## ZrReSi (No. 189), external pressure of 3 GPa
PBEsol results
lattice constant a: 6.916 Å
lattice constant c: 3.382 Å
density: 10.86 g/cm³
mean distance to the nearest neighbour: 2.568 Å
mean distance from the Re site to its 12 nearest neighbours: 2.828 Å
measured: ZrReSi (P-62m) at ambient pressure: c = 3.457 Å

## ZrWMo2N4 (No. 10), external pressure of 4.5 GPa
r2SCAN results
lattice constant a: 4.975 Å
lattice constant b: 2.910 Å
lattice constant c: 5.757 Å
density: 10.42 g/cm³
mean distance to the nearest neighbour: 2.174 Å
shortest distance from Mo to its first shell of neighbours: 2.183 Å

## PbZrO3 (No. 99), -2.25% (001) biaxial strain
PBE results
lattice constant a: 4.071 Å
lattice constant c: 4.500 Å
density: 7.715 g/cm³
mean distance to the nearest neighbour: 2.127 Å
shortest distance from O to its first shell of neighbours: 1.959 Å
longest distance from O to its first shell of neighbours: 2.084 Å
measured: unstrained PbZrO3 (Pbam): density 8.3 g/cm³

## ScTi4TaGa8 (No. 12)
PBE results
lattice constant a: 8.475 Å
lattice constant b: 6.539 Å
lattice constant c: 8.506 Å
density: 6.981 g/cm³
mean distance to the nearest neighbour: 2.645 Å
β of the conventional cell: 100.2 °

## Cr2PtP (No. 5)
PBE results
lattice constant a: 13.48 Å
lattice constant b: 4.548 Å
lattice constant c: 9.455 Å
β of the conventional cell: 133.6 °

## alpha-Ta2C (P-3m1)
PBE results
lattice constant a: 3.124 Å
lattice constant c: 4.962 Å
density: 14.80 g/cm³
mean distance to the nearest neighbour: 2.197 Å
shortest distance from Ta to its first shell of neighbours: 2.197 Å
longest distance from Ta to its first shell of neighbours: 2.197 Å
measured: a = 3.1, c = 4.94 Å (CdI2 type (C6)), density 15 g/cm³

## GaNbO4 (No. 12), +1.5% (010) biaxial strain
PBEsol results
lattice constant a: 12.72 Å
lattice constant b: 3.743 Å
lattice constant c: 6.712 Å
density: 4.950 g/cm³
mean distance to the nearest neighbour: 1.888 Å
shortest distance from O to its first shell of neighbours: 1.805 Å
measured: GaNbO4 (C2/m): a = 12.66, b = 3.792, c = 6.615 Å (diffraction, on the paper's own axes)

## Hg7SeSTe5 (No. 8)
LDA results
lattice constant a: 19.34 Å
lattice constant b: 4.476 Å
lattice constant c: 10.93 Å
density: 8.138 g/cm³
mean distance to the nearest neighbour: 2.684 Å
β of the conventional cell: 111.7 °

## corundum-type In2S3
PBE results
lattice constant a: 6.666 Å
lattice constant c: 17.89 Å
density: 4.715 g/cm³
mean distance to the nearest neighbour: 2.594 Å
shortest distance from S to its first shell of neighbours: 2.594 Å
longest distance from S to its first shell of neighbours: 2.735 Å
measured: a = 6.561, c = 17.57 Å (diffraction); In2S3 (β, I41/amd): density 4.63 g/cm³ (300 K)

## Pb2ZrTiO6 (P4mm)
PBE results
lattice constant a: 4.002 Å
density: 7.556 g/cm³
mean distance to the nearest neighbour: 2.068 Å
shortest distance from Pb to its first shell of neighbours: 2.507 Å
longest distance from Pb to its first shell of neighbours: 2.548 Å

## Li2La2Cr3O10 (No. 71)
PBE+U results
lattice constant a: 3.855 Å
lattice constant b: 3.894 Å
lattice constant c: 25.41 Å

## InGa2Al3As6 (No. 8), -1.5% (001) biaxial strain
PBEsol results
lattice constant a: 20.81 Å
lattice constant b: 4.008 Å
lattice constant c: 7.077 Å
density: 4.669 g/cm³
mean distance to the nearest neighbour: 2.451 Å
shortest distance from Ga to its first shell of neighbours: 2.437 Å

## CsCl-type NiMn
PBEsol results
lattice constant a: 2.869 Å
density: 7.987 g/cm³
mean distance to the nearest neighbour: 2.485 Å
measured: a = 2.97 Å (β, cubic, powder, precipitate isolated from aged Fe-Ni-Mn martensite, X-ray diffraction)

## TiZr2TaSi4 (No. 25), +0.8% uniaxial strain parallel to [010]
PBE results
lattice constant a: 3.740 Å
lattice constant b: 7.663 Å
lattice constant c: 4.660 Å
density: 6.510 g/cm³
mean distance to the nearest neighbour: 2.642 Å
shortest distance from Si to its first shell of neighbours: 2.593 Å

## BaNi2P2 (No. 139), -2% (001) biaxial strain
PBE results
lattice constant a: 3.875 Å
lattice constant c: 12.26 Å
density: 5.715 g/cm³
mean distance to the nearest neighbour: 2.466 Å
shortest distance from Ba to its first shell of neighbours: 3.351 Å
longest distance from Ba to its first shell of neighbours: 4.199 Å
measured: unstrained BaNi2P2 (I4/mmm): a = 3.947, c = 11.82 Å

## MoFe2Al (No. 225)
LDA results
lattice constant a: 5.732 Å
density: 8.276 g/cm³
mean distance to the nearest neighbour: 2.482 Å

## MnFe2Pt3Ni6 (No. 25), +1.2% (100) biaxial strain
PBEsol results
lattice constant a: 3.577 Å
lattice constant b: 3.697 Å
lattice constant c: 10.99 Å
density: 12.62 g/cm³
mean distance to the nearest neighbour: 2.513 Å
shortest distance from Fe to its first shell of neighbours: 2.434 Å

## SnAsBr (P3m1)
r²SCAN+rVV10 results
lattice constant a: 3.986 Å
lattice constant c: 6.202 Å
density: 5.323 g/cm³
mean distance to the nearest neighbour: 2.760 Å

## Al3B5As8 (No. 6), external pressure of 1.5 GPa
PBE+D3(BJ) results
lattice constant a: 6.149 Å
lattice constant b: 3.272 Å
lattice constant c: 12.70 Å
density: 4.796 g/cm³
mean distance to the nearest neighbour: 2.068 Å
shortest distance from As to its first shell of neighbours: 2.002 Å

## HfTaC2 (No. 123), external pressure of 15 GPa
PBE results
lattice constant a: 3.174 Å
lattice constant c: 4.468 Å
density: 14.15 g/cm³
mean distance to the nearest neighbour: 2.234 Å
shortest distance from Ta to its first shell of neighbours: 2.234 Å
longest distance from Ta to its first shell of neighbours: 2.244 Å
measured: Ta0.5Hf0.5C (alloy, rock salt, Fm-3m) at ambient pressure: density 13.6 g/cm³ (X-ray diffraction)

## Nb6Mn3Ni3C2 (Imm2)
PBE results
lattice constant a: 8.051 Å
lattice constant b: 8.076 Å
lattice constant c: 11.42 Å

## NaLaBiI (No. 123)
PBE results
lattice constant a: 4.652 Å
lattice constant c: 6.693 Å
density: 5.706 g/cm³
mean distance to the nearest neighbour: 3.290 Å

## Mo2Ru2CN3 (No. 156), external pressure of 8 GPa
r2SCAN results
lattice constant a: 2.874 Å
lattice constant c: 11.27 Å
density: 9.226 g/cm³
mean distance to the nearest neighbour: 2.042 Å
shortest distance from C to its first shell of neighbours: 2.038 Å
longest distance from C to its first shell of neighbours: 2.253 Å

## MoN (No. 194), -0.8% (0001) biaxial strain
r2SCAN results
lattice constant a: 2.823 Å
lattice constant c: 11.44 Å
density: 9.247 g/cm³
mean distance to the nearest neighbour: 2.150 Å
shortest distance from Mo to its first shell of neighbours: 2.130 Å
longest distance from Mo to its first shell of neighbours: 2.208 Å
measured: unstrained MoN (hexagonal): density 9.2 g/cm³ (298 K)